Calculated properties

Task: estimate the WC result for ordered SnS0.2Te0.8 (#166).
Answer: calculated band-gap energy 0.0 eV

Q: What does PBEsol+DMFT give for FeBiO3 (Pm-3m) (remark: not the ground state)?
A: The calculated band-gap energy is 0.0 eV.

Q: What does hybrid DFT (HSE06) give for MgAg2GeSe4 (#40)?
A: The calculated band-gap energy is 0.0 eV.

Q: What does PBEsol+D3(BJ) give for Zn4In2AsPN8 (Pm)?
A: The calculated band-gap energy is 1.4 eV.

Q: What does DFT (PBEsol) give for ordered Sn0.2Si0.8C (#156)?
A: The calculated band-gap energy is 0.6 eV.

Q: What does r²SCAN-L give for CaB2O4 (#66)?
A: The calculated band-gap energy is 5.7 eV.

As measured, unstrained Ag2GeS3 (Cmc21) has a band gap of 2.04 eV (powder, UV-vis diffuse reflectance).
Q: What does MN15 give for Ag2GeS3 (#9) (+1.5% biaxial strain in the (001) plane)?
A: The calculated band-gap energy is 3.1 eV.

Task: estimate the sX-LDA result for C22H10Cl4N2 (#2) (at 3 GPa).
Answer: calculated band-gap energy 1.6 eV

Experimentally, ScGe2 (Cmcm) has a band gap of 0 eV (a metal, no gap).
Q: What does hybrid DFT (HSE06) give for ScGe2 (#63)?
A: The calculated band-gap energy is 0.0 eV.

Q: What does hybrid DFT (HSE06) give for Bi2AsS (#166)?
A: The calculated band-gap energy is 0.0 eV.

Task: estimate the hybrid DFT (HSE06) result for NaCdI3 (#148) (+2% biaxial strain in the (0001) plane, other dimensions held).
Answer: calculated band-gap energy 3.2 eV

Q: What does hybrid DFT (HSE06) give for Mn2NbTe4 (#12)?
A: The calculated band-gap energy is 0.0 eV.

Q: What does HISS give for Ti3NO2 (P-3m1)?
A: The calculated band-gap energy is 0.0 eV.

Task: estimate the vdW-DF-C09 result for HfTi3CrC5 (R3m).
Answer: calculated band-gap energy 0.0 eV

Task: estimate the MN12-SX result for Ga5AlAs4Sb2 (P3m1).
Answer: calculated band-gap energy 0.3 eV

Q: What does HISS give for Ta3Ti2W3 (Immm)?
A: The calculated band-gap energy is 0.0 eV.

Q: What does DFT (PBEsol) give for Sc3TaCo4 (#123) (-1% biaxial strain in the (001) plane)?
A: The calculated band-gap energy is 0.0 eV.

Q: What does SG4 give for WSbBi (#139) (+1.6% uniaxial strain along [001], other dimensions held)?
A: The calculated band-gap energy is 0.0 eV.

Task: estimate the AM05 result for ordered RbSr0.5Ca0.5As0.5P0.5 (#6) (+3% uniaxial strain along [100], other dimensions held).
Answer: calculated band-gap energy 1.1 eV

Q: What does HSEsol give for Hf3S5Te (P3m1) (+3.6% biaxial strain in the (0001) plane, other dimensions held)?
A: The calculated band-gap energy is 0.3 eV.

Q: What does M06-2X give for Se3S2 (#9)?
A: The calculated band-gap energy is 4.6 eV.

Q: What does r²SCAN+D4 give for Cd3Zn3S2Te4 (#6)?
A: The calculated band-gap energy is 0.6 eV.

Task: estimate the DFT (r2SCAN) result for RuAgF6 (#163) (at 10 GPa).
Answer: calculated band-gap energy 0.6 eV

Task: estimate the HSE06+D3(BJ) result for XeC2O4F2 (#12) (-4.5% biaxial strain in the (100) plane).
Answer: calculated band-gap energy 5.4 eV